[PBE+D3(BJ)] trigonal Zn₂SbBr in P3m1 (remark: doubtful): average electron speed at the Fermi level = 3.815 10⁵ m/s
[vdW-DF-cx] CdI2-type GeSe₂, at the lattice parameters of SnSe₂: average electron speed at the Fermi level = 3.351 10⁵ m/s
[GGA-PBE] cubic Sn₃Na in Pm3̄m, [001] axis strained uniaxially by -2.4% (remark: doubtful): average electron speed at the Fermi level = 7.098 10⁵ m/s
[vdW-DF-cx] Hf2SiGe in Pmmm (remark: doubtful): average electron speed at the Fermi level = 4.312 10⁵ m/s
[WC] tetragonal NiCoGeSi in P4mm: average electron speed at the Fermi level = 3.455 10⁵ m/s
[GGA-PBE] NbAg in Cmmm, on the lattice of MoAg (remark: doubtful): average electron speed at the Fermi level = 5.831 10⁵ m/s
[LDA] tetragonal AuSbSe₂ in P4mm: average electron speed at the Fermi level = 9.339 10⁵ m/s
[GGA-PBEsol] cubic RuReV₂ in Fm3̄m (remark: doubtful): average electron speed at the Fermi level = 3.088 10⁵ m/s
[LDA] MoGeSi in I4mm, +3% biaxial strain in the (001) plane, other dimensions held: average electron speed at the Fermi level = 3.831 10⁵ m/s
[GGA-PBEsol] simple cubic As (remark: doubtful): average electron speed at the Fermi level = 16.05 10⁵ m/s
[WC] hexagonal Mn₂CO in P6̄m2: average electron speed at the Fermi level = 2.233 10⁵ m/s, largest local magnetic moment (spin contribution) = 2.929 μB
[GGA-PBEsol] MnTe in P63/mmc, at 6 GPa: average electron speed at the Fermi level = 2.452 10⁵ m/s, largest local magnetic moment (spin contribution) = 2.843 μB; vs experimental value: MnTe (P63/mmc): ordered moment = 4.62 μB (for Mn, at 2 K, by neutron diffraction, on a single crystal)
[r²SCAN] Li2LaAl in Fm-3m (remark: doubtful): average electron speed at the Fermi level = 3.743 10⁵ m/s
[GGA-PBEsol] monoclinic Cu₂NCl in C2: average electron speed at the Fermi level = 2.260 10⁵ m/s
[PW91] trigonal SnEuNAs in P3m1: average electron speed at the Fermi level = 2.963 10⁵ m/s, largest local magnetic moment (spin contribution) = 7.304 μB
[GGA-PBEsol] rhombohedral HgMnTe₂ in R3m (remark: not the ground state): average electron speed at the Fermi level = 2.729 10⁵ m/s, largest local magnetic moment (spin contribution) = 4.214 μB